Calculated properties

Experiment gives Ag (P63/mmc) a volume of 18.04 Å³/atom (diffraction). PET-MAD-S 1.6 (machine-learned potential) predicts that 4H-Ag has a volume of 17.5 Å³/atom. Experiment gives CoGa3 (P42/mnm) a formation enthalpy of -118 kJ/mol (give or take 0.023, by high-temperature direct synthesis calorimetry). GGA-PBEsol gives tetragonal CoGa₃ (space group P4₂/mnm, #136) an energy of formation of -0.31 eV/atom. LDA predicts that rhombohedral Co₃CrO₈ (space group R-3m, #166) has a density of states within about 0.4 eV of the Fermi level of 0.829 states/eV per atom, a spin polarisation near the Fermi level of -2.36 % and a largest spin moment on one atom of 1.215 μB. r2SCAN+D3(BJ) predicts that As substituting for Se (next to 3 W) in WMoSe4 (space group P-6m2) (1 in 16) has a lattice constant a of 3.312 Å, a lattice constant c of 12.85 Å, a mean distance from the doped site to its 3 nearest neighbours of 2.518 Å and a change in volume per atom of -0.795 %.